Within r2SCAN meta-GGA, Sc2Ir5AlB2 (P4/mbm) is found to have a theoretical density of 13.78 g/cm^3, an E$_{hull}$ (compound itself excluded from the hull) of -77 meV per atom, an E$_{coh}$ of 6.97 eV/atom and an electronic DOS g(E$_F$) of 0.09 per eV per atom. triclinic Sr$_{24}$W$_7$SbO$_{48}$ (P$\bar{1}$, #2) was studied in r2SCANh (remark: the magnetic order is undecided), where its largest atomic magnetic moment equals 0.24 μ_B and its J$_s$ equals 0.01 T. Within r2SCAN meta-GGA, tetragonal Ba$_2$AgGa$_7$ (P$\bar{4}$m2, #115) is found to have a theoretical density of 6.40 g/cm^3, an E$_{hull}$ (compound itself excluded from the hull) of 7 meV per atom, an E$_{coh}$ of 3.15 eV/atom and an electronic DOS g(E$_F$) of 0.34 per eV per atom. Within r2SCAN meta-GGA, monoclinic Ga$_4$Ge$_2$O$_8$(OH)F$_3$ (Pc, #7) is found to have an average volume per atom of 10 Å^3/atom. Within HSE06 hybrid DFT, rhombohedral GeCl (R$\bar{3}$m, #166) is found to have a calculated band gap of 1.0 eV. Within r2SCAN meta-GGA, the monoclinic NbSi$_{15}$B$_8$P$_8$ (22$\bar{3}$) surface (C2, #5) (remark: may be polar) is found to have a surface energy σ of 1.5 J/m^2. Within r2SCAN meta-GGA, the (11-20) surface of VAl5 (P6322) is found to have a r²SCAN ΔE$_{ads}$(H) of -0.31 eV, a r²SCAN ΔE$_{ads}$(Cl) of -1.55 eV and a r²SCAN adsorption energy difference ΔE_H* − ΔE_Cl* of 1.24 eV. Within r2SCAN, harmonic, TaV2C (Cmcm) is found to have a frequency of the lowest-lying optic mode at the Brillouin-zone centre (r²SCAN, imaginary taken as negative) of 133 cm⁻¹, a highest zone-centre mode frequency from r²SCAN, neglecting LO–TO splitting of 576 cm⁻¹, a lowest phonon frequency at cell-doubling wave vectors from r2SCAN (negative values denote imaginary modes) of 94 cm⁻¹, a r2SCAN most negative phonon frequency (0 if no imaginary modes) of 0 cm⁻¹, a highest lattice vibrational frequency from the r2SCAN meta-GGA of 589 cm⁻¹ and a r²SCAN mean phonon frequency of 314 cm⁻¹. NaBa3SbO6 (R-3c) was studied in r2SCAN+rVV10, where its magnetization M equals 0.0 μB per atom. Within DD-RSH-CAM with spin-orbit coupling, orthorhombic Cd$_2$ZnS$_3$ (Imm2, #44) is found to have a calculated band gap of 2.9 eV. tetragonal Pb$_{16}$Ti$_{15}$WO$_{48}$ (I4mm, #107) was studied in r2SCAN meta-GGA, where its average volume per atom equals 13 Å^3/atom. Within r2SCAN meta-GGA, rhombohedral Hf$_2$AuAl$_3$ (R$\bar{3}$m, #166) is found to have a surface energy γ of the lowest-energy face in its most stable termination of 1.43 J/m^2. Ba4P3 (Pbam) was studied in the study of doping limits (r2SCAN+rVV10, against HSE06's band edges), where its p-type doping limit relative to the valence band maximum equals 0.38 eV. tetragonal YNiRuGe$_2$ (I$\bar{4}$m2, #119) was studied in r2SCAN meta-GGA, where its shear modulus μ equals 72 GPa and its E equals 184 GPa. Within r2SCAN meta-GGA, monoclinic Fe$_3$Pd$_4$ (C2/m, #12) is found to have a calculated band gap of 0.0 eV. Within r2SCAN+rVV10, Hg7Cd24NbTe32 (Cm) is found to have a formation enthalpy of -0.4 eV/atom. B2 CoAl (Pm$\bar{3}$m, #221) was studied in r2SCAN meta-GGA, where its magnetization M equals 0.0 μB per atom. hexagonal Mo$_2$SeS$_3$ (P$\bar{6}$m2, #187) was studied in HSE06 hybrid DFT, where its calculated band gap equals 1.2 eV. Experiment gives Mo2SeS3 (alloy, P63/mmc) an optical gap of 1.79 eV (1 layer, photoluminescence). Within r2SCANh, monoclinic Zn$_{16}$PSe$_{15}$ (Cm, #8) is found to have a theoretical density of 5.21 g/cm^3 and an E$_{hull}$ (compound itself excluded from the hull) of 45 meV per atom. orthorhombic Ba$_4$InSbO$_8$ (Cmmm, #65) was studied in GGA-PBEsol, where its formation enthalpy equals -2.4 eV/atom. Ga2SeS (P-3m1) was studied in HSE06+D3, where its formation enthalpy equals -0.7 eV/atom. Within r2SCAN meta-GGA, the (110) surface of YAl26P27 (F-43m) is found to have a surface energy σ of 1.0 J/m^2. Within r2SCAN meta-GGA, trigonal Li$_3$Ni$_4$Sn$_2$ (P$\bar{3}$m1, #164) is found to have a shear modulus μ of 33 GPa and an E of 89 GPa. Within r2SCAN meta-GGA, rhombohedral Li$_4$CaP$_2$ (R$\bar{3}$m, #166) is found to have an average volume per atom of 17 Å^3/atom.